formula & space group & case & functional & remark & result & observed \\
\hline
Y$_2$Sc$_2$GaN$_5$ & C2/m & - & GGA-PBE & - & atomic volume 12.7 Å3/atom & - \\
Au5Sn & R32 & +1.5% biaxial strain in the (0001) plane & r²SCAN & doubtful: the k-mesh, or the interpolation on it, may be too coarse & atomic volume 18.6 Å3/atom & unstrained Au5Sn (R32): volume 17.88 Å³/atom (diffraction) \\
ScAuNAs & R3m & at 3 GPa & MACE-MPA-0 (machine-learned potential) & - & atomic volume 18.9 Å3/atom & - \\
Na3RbF4 & Cmmm & Imma order with 42% unlike pairs & PBE+D3 & - & theoretical bandgap 5.59 eV & - \\
strontianite (strontium carbonate) & - & - & LDA & doubtful & reciprocal of the direction-averaged inverse hole effective mass 1.880 mₑ & - \\
LiAg$_3$ & I4/mmm & - & PET-MAD-S 1.6 (machine-learned potential) & - & atomic volume 16.6 Å3/atom & - \\
HgMgSe2 & P63mc & - & HSE & - & theoretical bandgap 1.15 eV & - \\
WTa$_3$Se$_2$Te$_6$ & P3m1 & - & rVV10 & - & atomic volume 26.5 Å3/atom & - \\
Sc$_5$Al$_3$N$_8$ & R$\bar{3}$m & under an applied pressure of 8 GPa & r²SCAN & - & atomic volume 9.9 Å3/atom & - \\
Mg$_3$ZnSe$_4$ & P3m1 & - & MACE-MPA-0+D3(BJ) (machine-learned potential) & - & atomic volume 25.3 Å3/atom & - \\
LiBr & Fm-3m & on the lattice of LiCl & HSE06@PBE & - & theoretical minimum direct band gap 7.317 eV & unstrained LiBr (rock salt, Fm-3m): band gap 7.6 eV (mostly low-temperature values) \\
GeSnSe$_4$ & - & ultrathin sheet & HSE & doubtful: the step to a band edge, which was taken from another method's bands, may not hold here & theoretical bandgap 0.89 eV & - \\